{"formula": "BaCu4Al4", "sg": "I4/mmm", "xc": "r2SCAN", "density [g/cm³]": 5.35, "energy above competing phases [meV/atom]": 112, "cohesive energy [eV/atom]": 3.74, "states at Fermi level [per eV per atom]": 0.35}
{"formula": "Be2SiO4", "sg": "Pnma", "xc": "HSE06", "calculated least direct gap [eV]": 8.11, "experiment": "Be2SiO4 (R-3): band gap = 8.5 eV (single crystal, 300 K, estimate from VUV reflection and luminescence excitation spectra)"}
{"formula": "K2H", "sg": "P-3m1", "case": "(0001) surface", "xc": "r2SCAN", "work function [eV]": 3.01}
{"formula": "CaTcRuGe2", "sg": "I-4m2", "xc": "r2SCAN", "shear modulus [GPa]": 43, "Young's modulus [GPa]": 114}